First-principles data

Calculations on TaMoN$_{2}$ (space group Pmma, no. 51) with MACE-MPA-0 (machine-learned potential) yield a B$_{0}$ of 412 GPa.
With SevenNet-l3i5+D3(BJ) (machine-learned potential), we obtain for LiGaSeS (space group I2$_{1}$2$_{1}$2$_{1}$, no. 24) a B$_{0}$ of 43 GPa.
Calculations on V$_{5}$Mo$_{3}$ (space group P4/mmm, no. 123) with MACE-MPA-0 (machine-learned potential) yield a B$_{0}$ of 238 GPa.
With PET-OMat-S (machine-learned potential), we obtain for Y3Pd2Zn (space group P4/mmm) a B$_{0}$ of 76 GPa.
Calculations on SrMgZn$_{2}$ (space group R$\bar{3}$m, no. 166) with HSE yield a B$_{0}$ of 33 GPa.
Calculations on TiAg$_{2}$ (space group P4/nmm, no. 129) with GGA-PBEsol yield a B$_{0}$ of 122 GPa.
Calculations on Sr$_{2}$MgAl$_{2}$In (space group Cm, no. 8) with GGA-PBEsol yield a B$_{0}$ of 40 GPa.
With MACE-MPA-0 (machine-learned potential), we obtain for La2AgAuO6 (space group Pm) a B$_{0}$ of 102 GPa.
With GGA-PBEsol, we obtain for MgHg$_{3}$Zn$_{2}$S$_{2}$Se$_{4}$ (space group P1, no. 1) a B$_{0}$ of 57 GPa.
Calculations on CaTlN (space group P4/nmm, no. 129) with GGA-PBEsol yield a B$_{0}$ of 66 GPa.
Calculations on RhNiMg$_{2}$ (space group P4/mmm, no. 123) with MACE-MPA-0 (machine-learned potential) yield a B$_{0}$ of 97 GPa.
With r²SCAN, we obtain for zinc-blende magnesium selenide a B$_{0}$ of 50 GPa. In experiments on MgSe (Fm-3m), the bulk modulus is 62.8 GPa (powder, energy-dispersive X-ray diffraction under pressure).
With PET-OMAD-S (machine-learned potential), we obtain for CuRhO$_{2}$ (space group C2/m, no. 12) a B$_{0}$ of 178 GPa.
Calculations on Hg$_{3}$Sb$_{2}$Br$_{2}$ (space group P$\bar{1}$, no. 2) with rVV10 yield a B$_{0}$ of 17 GPa.
Calculations on CaCu$_{3}$B (space group P$\bar{6}$m2, no. 187) with MACE-MPA-0 (machine-learned potential) yield a B$_{0}$ of 71 GPa.
Calculations on IrAgCuAl (space group F$\bar{4}$3m, no. 216) with LDA yield a B$_{0}$ of 201 GPa.
Calculations on V$_{3}$Rh$_{2}$Pt (space group P4/mmm, no. 123) with GGA-PBEsol yield a B$_{0}$ of 262 GPa.
Calculations on Ca$_{2}$Ni$_{3}$As (space group R$\bar{3}$m, no. 166) with GGA-PBEsol yield a B$_{0}$ of 101 GPa.
Calculations on TaNbCu3Ru3 (space group P4mm) with PET-OMAD-S (machine-learned potential) yield a B$_{0}$ of 204 GPa.
With rVV10, we obtain for Pd$_{2}$SiGeS$_{8}$ (space group P$\bar{1}$, no. 2) a B$_{0}$ of 47 GPa.
Calculations on Sr$_{2}$AuCu (space group R3m, no. 160) with MACE-MPA-0 (machine-learned potential) yield a B$_{0}$ of 21 GPa.
With HSE, we obtain for ZrNbMoCu (space group F$\bar{4}$3m, no. 216) a B$_{0}$ of 169 GPa.
Calculations on AlNbO$_{4}$ (aluminum orthoniobate) (space group C2/c, no. 15) with PET-OMat-S (machine-learned potential) yield a B$_{0}$ of 207 GPa.
Calculations on SrLuAgSe$_{3}$ (space group Cmcm, no. 63) with GGA-PBEsol yield a B$_{0}$ of 52 GPa.